DFT results

[PET-OMat-S (machine-learned potential)] Ni4SiHf3 [Pm]: shear modulus (VRH average) = 38.83 GPa, VRH-averaged elastic modulus E = 107.5 GPa, VRH Poisson's ratio = 0.384, longitudinal sound speed in the polycrystalline material = 4.322 km/s, vt (polycrystal) = 1.876 km/s, Debye temperature (elastic) = 255.7 K
[LDA] CdCl2-type nickel dichloride, +2% biaxial strain in the (0001) plane: mean atomic volume = 18.5 Å^3/atom; vs expt.: unstrained NiCl2 (R-3m): volume = 20.31 Å³/atom (diffraction)
[HSE06@PBE] tungsten triselenide [P4/ncc]: computed direct band gap = 0.937 eV
[MACE-MPA-0+D3(BJ) (machine-learned potential)] NaBaIn3P4 [P-43m] (remark: without LO-TO splitting): highest phonon wavenumber at q = 0 (without LO–TO splitting) = 368 cm-1
[rSCAN] B2NAs [P-4m2], +1% biaxial strain in the (110) plane, other dimensions held: strain energy Es = 2.935 meV per atom, ⟨σ∥⟩ (tension positive) = 5.131 GPa
[SevenNet-0 (machine-learned potential)] TiRu2IrO8 [P2/m]: frequency of the lowest Γ-point optical mode (negative values denote imaginary frequencies) = -95.11 cm-1
[SevenNet-0 (machine-learned potential)] RhCoCuNi [Pmm2], Pmm2 order with 100% unlike pairs: mean atomic volume = 12.1 Å^3/atom
[r2SCAN] ZrTi4N5 [R-3m] (remark: doubtful): unit cell dimension c = 37.37 Å
[PBE] Ge7Si5 [P3m1], -3% biaxial strain in the (10-10) plane: computed E_gap = 0.00 eV
[PBEsol] CuInO3 [R3m], -1.6% uniaxial strain along [0001]: a = 3.421 Å, unit cell dimension c = 16.69 Å, mass density = 6.665 g/cm^3, average distance from each atom to its closest neighbor = 1.932 Å, minimum first-shell distance around In = 2.152 Å, distance from indium to the furthest atom in its first coordination sphere = 2.225 Å
[r2SCAN] tritin tetranitride [P31c] (remark: doubtful: it includes the strain energy of another functional's geometry): formation energy from the elements = 0.16 eV per atom
[PET-OMat-S (machine-learned potential)] VZr2CN2 [P3m1]: mean atomic volume = 11.2 Å^3/atom
[PET-MAD-S 1.6 (machine-learned potential)] Y2ScInN4 [Pmmm]: mean atomic volume = 13.4 Å^3/atom
[PBE] rock-salt hafnium(III) nitride [Fm-3m]: DOS near EF (about ±0.2 eV) = 0.314 states/eV per atom, average Fermi velocity = 10.59 10⁵ m/s, shear modulus (VRH average) = 160.5 GPa, VRH-averaged elastic modulus E = 402.0 GPa, elastic stiffness constant C11 = 583.4 GPa, elastic stiffness constant C12 = 113.8 GPa; vs expt.: shear modulus = 174 GPa (rock salt), Young's modulus = 464 GPa (NaCl type), C11 = 679 GPa (rock salt), C12 = 119 GPa (295 K, neutron scattering)
[r2SCAN] Mn2FeMoO6 [P1]: maximum site-projected spin moment = 4.460 Bohr magnetons; vs expt.: Mn2FeMoO6 (R3): ordered moment = 4 μB (for Mn, 10 K, powder neutron diffraction)
[PBEsol] Ti2MoCN2 [Imm2]: mass density = 6.642 g/cm^3, average distance from each atom to its closest neighbor = 2.098 Å, a = 3.005 Å, unit-cell parameter b = 4.245 Å, unit cell dimension c = 9.082 Å, mean distance between the molybdenum site and the 6 closest atoms = 2.157 Å
[PBE] SnSiO4 [P21], at 4.5 GPa: mean atomic volume = 13.3 Å^3/atom
[PW91] ZnSiO3 [R32] (remark: doubtful: it includes the strain energy of another functional's geometry): formation energy from the elements = -2.01 eV per atom; vs expt.: ZnSiO3 (phase not stated): formation enthalpy = -294.6 kcal/mol (298 K)
[PET-OMAD-S (machine-learned potential)] AuAlSTe [R3m]: frequency of the lowest Γ-point optical mode (negative values denote imaginary frequencies) = 24.13 cm-1
[GLLB-SC] SiO2 [C2], +1.5% biaxial strain in the (001) plane: average electron effective mass = 0.64 m_e; vs expt.: SiO2 (amorphous): electron mass = 0.5 m_e (film, tunnelling effective mass, thermally grown thin oxide, Fowler-Nordheim tunnelling)
[SevenNet-0+D3(BJ) (machine-learned potential)] GeSiO4 [C2]: formation energy from the elements = -2.24 eV per atom
[PET-MAD-S 1.6 (machine-learned potential)] pyrite-type osmium ditelluride: mean atomic volume = 22.4 Å^3/atom; vs expt.: volume = 21.81 Å³/atom (diffraction)
[PBE] Cr4Co4Ga7 [I4/mmm]: magnetic moment = 0.08 μ_B/atom
[AM05] Ca2SeTe [P-6m2], on the lattice of Mn2SeTe: computed E_gap = 0.36 eV